First-principles data

compound; space group; case; theory; remark; volume [A^3/atom]; lab value
TaAlAg2; #49; m/n superlattice, m = 2, n = 2; EAM (force field); doubtful: it relaxed to a cell whose proportions differ from the given one's by over 8%; 18; -
MnFeCo2Pd2Ni2; #47; m/n superlattice, m = 2, n = 2; PBEsol; -; 12; -
TaNbCN; P3m1; 1 + 1 superlattice; PBEsol; -; 11; -
HfTiSi2O8; Cmmm; 1 + 1 superlattice; PBEsol; -; 10; -
Al2AsP; #123; m/n superlattice, m = 1, n = 1; PBE; -; 17; -
MgCdHg4Se6; #5; m/n superlattice, m = 2, n = 2; PBEsol; -; 25; -
gamma-MoNi3; -; -; LDA; -; 11; volume = 11.90 Å³/atom (diffraction)
Mg2Cu2SnSb; #115; m/n superlattice, m = 1, n = 1; PET-OMat-S (machine-learned potential); -; 20; -
Al2LaSbO6; #123; m/n superlattice, m = 2, n = 2; PBEsol+D3(BJ); -; 10; -
In2BiSbSe4; #12; -; PBEsol; -; 27; -
AlGaB4N6; Pm; 2 + 2 superlattice; PBEsol; -; 7; -
W2S3Se; P3m1; -; PET-OMat-S+D3(BJ) (machine-learned potential); -; 18; -
Hf2ZrTiO8; #115; m/n superlattice, m = 1, n = 1; PBEsol; -; 11; -
4H-Au; P63/mmc; -; PBEsol; -; 17; Au (Fm-3m): volume = 16.96 Å³/atom (diffraction)
ScAlIn2N4; #13; m/n superlattice, m = 2, n = 2; PBE; -; 12; -
MoWB8; #47; m/n superlattice, m = 1, n = 1; PET-MAD-S 1.6 (machine-learned potential); -; 8; -
PdPtGe2; #14; m/n superlattice, m = 2, n = 2; MACE-MPA-0 (machine-learned potential); -; 17; -
Ag2InGaSe4; #82; m/n superlattice, m = 1, n = 1; r2SCAN+D3(BJ); -; 26; -
Cd2TeSe; #156; -; Stillinger-Weber (force field); -; 31; -
hexagonal La2O3; P-3m1; -; PET-OMat-S+D3(BJ) (machine-learned potential); -; 16; La2O3 (Ia-3): volume = 18.62 Å³/atom (diffraction)
RbNaH2O2; #6; -; PBEsol; -; 16; -
ZrSnSe2S2; Cmm2; 2 + 2 superlattice; PET-OMat-S (machine-learned potential); -; 26; -
YBiSc2O6; #164; m/n superlattice, m = 1, n = 1; PBE; -; 14; -
zinc-blende AlAs; -; -; PBEsol; -; 23; volume = 22.67 Å³/atom (diffraction)
CoNiAsP; #164; m/n superlattice, m = 4, n = 4; PBE; -; 13; -
Ga6As4BiSb; #31; m/n superlattice, m = 2, n = 2; PBE; -; 26; -
wurtzite InN; #186; -; PBEsol; -; 15; volume = 15.39 Å³/atom (diffraction)
Y2MnNiO6; #187; m/n superlattice, m = 1, n = 1; PET-OMat-S (machine-learned potential); -; 13; -
In2ScGaN4; P3m1; 1 + 1 superlattice; RPBE; -; 15; -
Cu; Fm-3m; -; PBE; -; 12; volume = 11.49 Å³/atom (180 K, diffraction)
HfTiSiGe; #47; m/n superlattice, m = 1, n = 1; optB86b-vdW; -; 17; -
LuSbPNF2; #25; m/n superlattice, m = 1, n = 1; PET-MAD-S 1.6 (machine-learned potential); -; 16; -